With GGA-PBEsol, we obtain for Hf2Zr2SO5 (space group P1) a DOS near EF (about ±0.4 eV) of 0.376 states/eV per atom. With r²SCAN, we obtain for CsAsH (space group C2/m) a unit cell dimension a of 12.15 Å, a unit-cell parameter b of 5.697 Å and a lattice constant c of 5.136 Å. Calculations on Ca_Sr in CrB-type SrGe (1 in every 16 substituted) with DFT-LDA (remark: doubtful: it includes the strain energy of another functional's geometry) yield a substitutional energy of 0.0 eV. With DFT-LDA, we obtain for In_Ga⁰ in InGaN2 (space group R3m) (28-atom cell, μi = μi(pure element)) (remark: doubtful: it includes the strain energy of another functional's geometry) a formation enthalpy of 0.7 eV. With GGA-PBEsol, we obtain for Nb6SnSe8 (space group P-3) (remark: doubtful: the average over energy may be far from the value at the Fermi level itself, and can even change the other way) a DOS near EF (about ±0.4 eV) of 0.393 states/eV per atom. Calculations on pseudolyonsite (Cu3V2O8) with HSE (remark: not the ground state) yield a calculated gap between the highest occupied and lowest unoccupied levels of 2.583 eV and a max. atomic spin moment ms of 0.742 μ_B. Calculations on the (010) surface of ScAuSnS2Se (space group Cmcm) (21.0 Å film) with r²SCAN+SOC yield an ionization potential (IP) of 4.9 eV. Calculations on Bi_Ge in PdGeS3 (space group C2/m) (1 in every 6 substituted) with r²SCAN+rVV10 yield a total spin magnetic moment of the cell of 1 μ_B and a max. atomic spin moment ms of 0.255 μ_B. With BEEF-vdW, we obtain for the A15 Fe(001) surface (11.6 Å thick) (remark: doubtful: it includes the strain energy of another functional's geometry) a surface formation energy of 2.3 J m⁻². In experiments on Fe (δ, Im-3m), the mean surface energy is 2.08 J/m² (polycrystal). Calculations on a neutral B vacancy in InBPAs (space group Pmm2) (32-atom cell) with r²SCAN yield a mean outward relaxation of the nearest neighbours around the defect of 0.056 Å and a maximum change in position of a host atom of 0.260 Å. With HSE, we obtain for the In3SbTe2(100) surface (space group Immm) (4.3 Å thick) (remark: doubtful) a work function φ of 4.5 eV. With r²SCAN, we obtain for SrIrIn2 (space group Cmcm) a unit cell dimension a of 4.375 Å, a unit-cell parameter b of 11.07 Å, a lattice constant c of 8.011 Å, a density of 8.719 g/cm3, an average distance from each atom to its closest neighbor of 2.856 Å and a shortest interatomic distance of 2.780 Å. When it is measured, a = 4.348, b = 11.026, c = 7.986 Å (powder, X-ray diffraction, on the paper's own axes). With HSE, we obtain for PdGeS2Te (space group C2/m) a calculated band-gap energy of 1.7 eV. With r²SCAN+D3(BJ)-ATM, we obtain for a sheet of YPSe4 (space group P-1) (2 layers) (remark: doubtful) a harmonic average of the effective mass of holes over crystal directions of 1.812 m_e. Calculations on Au6InSb (space group P-6m2) with DFT-LDA yield an E_f of 0.0 eV atom⁻¹. With HSE, we obtain for the IrCu(100) surface (space group C2/m) (17.1 Å thick) a work function φ of 4.9 eV.